Calculated properties

hexagonal CuLaO₂ (P6₃/mmc) by PET-MAD-S 1.6 (machine-learned potential) (remark: without LO-TO splitting) => top optical phonon 704 cm⁻¹ [expt.: CuLaO2 (3-layer polytype, R-3m): highest zone-centre phonon = 652 cm⁻¹ (powder, Raman)]
hexagonal GaFe₃Si₂ (P6/mmm), -0.8% biaxial strain in the (0001) plane by HSE03 => net moment 0.0 μB per atom
tetragonal ordered Sc₀.₂Ga₀.₈N (I4̄m2) by B3PW91 => calculated smallest direct gap 3.562 eV
Cs2K3NaH4F2 (C2) by r²SCAN+D4 (remark: without LO-TO splitting) => top optical phonon 902 cm⁻¹
Ca2PI (R-3m) by LDA => volume 27 Å³ per atom [expt.: volume = 29.75 Å³/atom (diffraction)]
AlB2-type scandium diboride (P6/mmm) by r2SCAN => elastic constant C33 394.6 GPa, elastic constant C44 188.2 GPa, Poisson's ratio (Hill average) 0.116, longitudinal speed of sound in a polycrystal 11.30 km/s, transverse speed of sound in a polycrystal 7.445 km/s, elastic Debye temperature 1123 K [expt.: Debye temperature = 790 K (calorimetric)]
WRu3 (I4/mmm) by MACE-MPA-0 (machine-learned potential) => energy of formation 0.0 eV per atom
BaNiAs (P-6m2) by PBEsol => lowest optical phonon at the zone centre (negative if imaginary) 95.87 cm⁻¹
tetragonal strontium hafnate (I4/mcm), -1.5% biaxial strain in the (110) plane by r2SCAN => lowest optical phonon at the zone centre (negative if imaginary) -98.01 cm⁻¹, mean electronic relative permittivity 4.091, long-wavelength refractive index (mean over directions) 2.022
hexagonal KF₂H (P6₃/mmc) by QSGW => calculated band gap 12.9 eV
CsScCdBr6 (P312) by HSE06 => calculated smallest direct gap 4.233 eV
cubic FeBa₂H₆ (Fm3̄m) by MS-B86bl (remark: doubtful) => hole mass (harmonic mean over directions) 7.739 m_e
Cs4AuCuAs2 (C2/m) by r2SCAN => mean electron mass 0.42 electron masses
HfSn2S4Se2 (P-3m1) by r²SCAN+D3(BJ) => lowest optical phonon at the zone centre (negative if imaginary) 19.58 cm⁻¹
orthorhombic SnInF₅ (Immm), +1.5% biaxial strain in the (001) plane by AM05 => energy relative to the unstrained cell 2.755 meV/atom, mean in-plane stress, positive in tension 1.362 GPa
CuAl2-type iron digermanide, -2.4% uniaxial strain along [001] by LDA => volume 13 Å³ per atom